Formula & Symmetry & Case & Functional & Result & expt. \\
\hline
HgAu5 & P3m1, #156 & - & PET-OMAD-S (machine-learned potential) & shear modulus (Hill average) 15.86 GPa; Young's modulus (Hill average) 45.88 GPa; elastic constant C11 160.7 GPa; elastic constant C12 134.2 GPa; elastic constant C13 128.4 GPa; elastic constant C33 169.1 GPa & - \\
ZrGeO4 & P21/c, #14 & - & rigid-ion Morse (force field) & shear modulus (Hill average) 135.3 GPa; Young's modulus (Hill average) 346.7 GPa; Poisson's ratio (Hill average) 0.281; longitudinal speed of sound in a polycrystal 8.813 km/s; transverse speed of sound in a polycrystal 4.861 km/s; elastic Debye temperature 724.9 K & - \\
Mn2Ir3Pt3B2 & P4mm & - & MACE-MPA-0 (machine-learned potential) & shear modulus (Hill average) 49.83 GPa; Young's modulus (Hill average) 139.0 GPa; elastic constant C11 408.7 GPa; elastic constant C12 124.4 GPa; elastic constant C13 130.6 GPa; elastic constant C33 387.2 GPa & - \\
Sn3SiO8 & Immm & - & MACE-MPA-0 (machine-learned potential) & shear modulus (Hill average) 90.55 GPa; Young's modulus (Hill average) 234.1 GPa; Poisson's ratio (Hill average) 0.293; longitudinal speed of sound in a polycrystal 7.045 km/s; transverse speed of sound in a polycrystal 3.813 km/s; elastic Debye temperature 563.2 K & - \\
GaBP2 & P-4m2, #115 & - & PET-OMat-S (machine-learned potential) & shear modulus (Hill average) 75.70 GPa; Young's modulus (Hill average) 184.8 GPa; elastic constant C11 214.1 GPa; elastic constant C12 39.70 GPa; elastic constant C13 69.39 GPa; elastic constant C33 207.9 GPa & - \\
NiCo2Fe & R-3m, #166 & - & PET-OMat-S (machine-learned potential) & shear modulus (Hill average) 55.30 GPa; Young's modulus (Hill average) 146.9 GPa; elastic constant C11 274.3 GPa; elastic constant C12 114.3 GPa; elastic constant C13 60.96 GPa; elastic constant C33 266.7 GPa & - \\
SnSi3 & Fmm2, #42 & - & GFN1-xTB (tight binding) & shear modulus (Hill average) 25.07 GPa; Young's modulus (Hill average) 67.76 GPa & - \\
TiSF2 & P4/mmm, #123 & constrained to the HfSF2 lattice & PBEsol & shear modulus (Hill average) 39.79 GPa; Young's modulus (Hill average) 91.03 GPa; elastic constant C11 108.5 GPa; elastic constant C12 -2.50 GPa; elastic constant C13 5.43 GPa & - \\
Al2NP & R3m, #160 & - & PBE+D3 & shear modulus (Hill average) 54.60 GPa; Young's modulus (Hill average) 141.1 GPa; elastic constant C11 180.8 GPa; elastic constant C12 76.46 GPa; elastic constant C13 57.85 GPa; elastic constant C33 282.3 GPa & - \\
Pt3CaSrO8 & R3m, #160 & - & SevenNet-0 (machine-learned potential) & shear modulus (Hill average) 38.89 GPa; Young's modulus (Hill average) 105.5 GPa; elastic constant C11 205.5 GPa; elastic constant C12 121.2 GPa; elastic constant C13 84.35 GPa; elastic constant C33 146.7 GPa & - \\
PbSe & Fm-3m & on the lattice of PbS & r2SCAN & shear modulus (Hill average) 35.62 GPa; Young's modulus (Hill average) 92.82 GPa; elastic constant C11 199.0 GPa; elastic constant C12 18.28 GPa; elastic constant C44 16.85 GPa & unstrained PbSe (Fm-3m): Young's modulus = 64.3 GPa (polycrystal, resonant ultrasound spectroscopy), C11 = 123.7 GPa (300 K), C12 = 19.3 GPa (300 K); unstrained PbSe (cubic, Fm-3m): C44 = 16 GPa; unstrained PbSe (rock salt, Fm-3m): shear modulus = 25.3 GPa (ultrasonic sound velocity) \\
HfTaSi2 & R-3m, #166 & - & MACE-MPA-0 (machine-learned potential) & shear modulus (Hill average) 67.63 GPa; Young's modulus (Hill average) 171.5 GPa; elastic constant C11 206.0 GPa; elastic constant C12 56.83 GPa; elastic constant C13 100.5 GPa; elastic constant C33 184.1 GPa & - \\
zinc-blende CdTe & F-43m & - & RPBE & shear modulus (Hill average) 10.93 GPa; Young's modulus (Hill average) 29.06 GPa; elastic constant C44 15.41 GPa; transverse speed of sound in a polycrystal 1.454 km/s; elastic Debye temperature 143.7 K & shear modulus = 13.9 GPa (polycrystal), Young's modulus = 38 GPa (polycrystal, 298 K), C44 = 20.18 GPa (293 K), transverse speed of sound = 1.7 km/s (zincblende, 300 K), Debye temperature = 158 K (from elastic constants, from measured elastic constants) \\
CuH4CoO4 & P-1 & - & rVV10 & shear modulus (Hill average) 25.41 GPa; Young's modulus (Hill average) 65.95 GPa; largest spin moment on one atom 2.550 μB; Poisson's ratio (Hill average) 0.298 & - \\
HfO2 & Pa-3 & - & PET-MAD-S 1.6+D3(BJ) (machine-learned potential) & shear modulus (Hill average) 109.5 GPa; Young's modulus (Hill average) 287.6 GPa; elastic constant C11 420.1 GPa; elastic constant C12 174.0 GPa; elastic constant C44 101.4 GPa; Poisson's ratio (Hill average) 0.313 & HfO2 (P21/c): shear modulus = 109.2 GPa (powder, sonic resonance at room temperature); HfO2 (monoclinic, P21/c): Young's modulus = 240 GPa (298 K); HfO2 (phase not stated): Poisson's ratio = 0.2 \\
SrSc2TiO6 & Imm2 & - & MACE-MPA-0+D3(BJ) (machine-learned potential) & shear modulus (Hill average) 44.17 GPa; Young's modulus (Hill average) 117.8 GPa; Poisson's ratio (Hill average) 0.333; longitudinal speed of sound in a polycrystal 6.424 km/s; transverse speed of sound in a polycrystal 3.212 km/s; elastic Debye temperature 462.7 K & - \\
α-quartz SiO2 & P3121, #152 & - & CHGNet 0.3.0 (machine-learned potential) & shear modulus (Hill average) 37.78 GPa; Young's modulus (Hill average) 88.57 GPa; elastic constant C11 89.59 GPa; elastic constant C12 8.59 GPa; elastic constant C13 29.61 GPa; elastic constant C33 94.43 GPa & shear modulus = 44.3 GPa (295 K, Voigt-Reuss-Hill average of measured elastic constants), Young's modulus = 95.6 GPa (single crystal, Hill average of measured single-crystal constants), C11 = 86.05 GPa (alpha quartz, single crystal), C12 = 6.7 GPa (quartz, single crystal), C13 = 11.91 GPa (quartz, single crystal, constant electric field), C33 = 107.2 GPa (alpha quartz, single crystal) \\
Ru3PtGeSi3 & Pm, #6 & - & PET-OMat-S (machine-learned potential) & shear modulus (Hill average) 91.88 GPa; Young's modulus (Hill average) 238.4 GPa & - \\
SnGeSi14 & P-42m, #111 & - & GFN1-xTB (tight binding) & shear modulus (Hill average) 42.08 GPa; Young's modulus (Hill average) 107.9 GPa; elastic constant C11 124.1 GPa; elastic constant C12 61.44 GPa; elastic constant C13 62.22 GPa; elastic constant C33 124.2 GPa & - \\
PbTiSr2O6 & P4/mmm, #123 & - & MACE-MPA-0 (machine-learned potential) & shear modulus (Hill average) 72.24 GPa; Young's modulus (Hill average) 184.2 GPa; elastic constant C11 235.1 GPa; elastic constant C12 97.94 GPa; elastic constant C13 78.80 GPa; elastic constant C33 244.7 GPa & - \\
AlGa4As5 & R3m, #160 & - & GFN1-xTB (tight binding) & shear modulus (Hill average) 29.20 GPa; Young's modulus (Hill average) 74.71 GPa; Poisson's ratio (Hill average) 0.280; Vickers hardness (empirical estimate) 4.409 GPa; longitudinal speed of sound in a polycrystal 4.460 km/s; transverse speed of sound in a polycrystal 2.467 km/s & - \\
Y2GeSiO7 & Cm, #8 & - & r2SCAN & shear modulus (Hill average) 54.94 GPa; Young's modulus (Hill average) 145.5 GPa & - \\
ZnSn2Se3 & P-3m1, #164 & - & PET-OMAD-S (machine-learned potential) & shear modulus (Hill average) 20.07 GPa; Young's modulus (Hill average) 53.93 GPa; elastic constant C11 73.42 GPa; elastic constant C12 44.24 GPa; elastic constant C13 47.48 GPa; elastic constant C33 99.00 GPa & - \\
SnPbO2 & P4mm, #99 & - & LDA & shear modulus (Hill average) 23.96 GPa; Young's modulus (Hill average) 61.33 GPa; elastic constant C11 103.4 GPa; elastic constant C12 90.90 GPa; elastic constant C13 25.21 GPa & - \\
SnScSe2I & I-4m2, #119 & - & PBEsol & shear modulus (Hill average) 12.28 GPa; Young's modulus (Hill average) 33.52 GPa; elastic constant C11 52.82 GPa; elastic constant C12 37.67 GPa; elastic constant C13 29.04 GPa & - \\
In2PAs & P3m1, #156 & - & PBE & shear modulus (Hill average) 27.11 GPa; Young's modulus (Hill average) 69.47 GPa; elastic constant C11 91.99 GPa; elastic constant C12 38.21 GPa; elastic constant C13 27.32 GPa; elastic constant C33 107.4 GPa & - \\
Zn6S2Se3Te & P3m1, #156 & - & MACE-MPA-0 (machine-learned potential) & shear modulus (Hill average) 24.22 GPa; Young's modulus (Hill average) 63.49 GPa; elastic constant C11 88.99 GPa; elastic constant C12 42.59 GPa; elastic constant C13 32.50 GPa; elastic constant C33 110.5 GPa & - \\
Ni3Fe3Mn2 & Pmm2, #25 & - & PET-OMat-S (machine-learned potential) & shear modulus (Hill average) 85.24 GPa; Young's modulus (Hill average) 199.9 GPa; Poisson's ratio (Hill average) 0.172; longitudinal speed of sound in a polycrystal 5.033 km/s; transverse speed of sound in a polycrystal 3.167 km/s; elastic Debye temperature 465.6 K & - \\
SnSiO4 & Cc, #9 & - & MACE-MPA-0+D3(BJ) (machine-learned potential) & shear modulus (Hill average) 9.86 GPa; Young's modulus (Hill average) 20.30 GPa; Poisson's ratio (Hill average) 0.029; longitudinal speed of sound in a polycrystal 2.531 km/s; transverse speed of sound in a polycrystal 1.763 km/s; elastic Debye temperature 216.1 K & - \\
Ge & - & - & LDA & shear modulus (Hill average) 49.76 GPa; Young's modulus (Hill average) 121.6 GPa; elastic constant C11 121.9 GPa; elastic constant C12 48.26 GPa; elastic constant C44 60.86 GPa; Poisson's ratio (Hill average) 0.222 & shear modulus = 55 GPa (polycrystal, 298 K), Young's modulus = 130 GPa, C11 = 128.9 GPa (single crystal, 300 K), C12 = 48.3 GPa (single crystal, 298 K), C44 = 68 GPa (single crystal, 298 K, adiabatic), Poisson's ratio = 0.207 (isotropic average of measured elastic constants) \\
Zn6MgO7 & C2/m, #12 & - & MACE-MPA-0 (machine-learned potential) & shear modulus (Hill average) 69.66 GPa; Young's modulus (Hill average) 184.7 GPa; Poisson's ratio (Hill average) 0.325; longitudinal speed of sound in a polycrystal 6.589 km/s; transverse speed of sound in a polycrystal 3.352 km/s; elastic Debye temperature 517.2 K & - \\
wurtzite AlP & P63mc, #186 & - & PBE & shear modulus (Hill average) 45.68 GPa; Young's modulus (Hill average) 115.7 GPa; elastic constant C11 149.7 GPa; elastic constant C12 55.80 GPa; elastic constant C13 40.47 GPa & - \\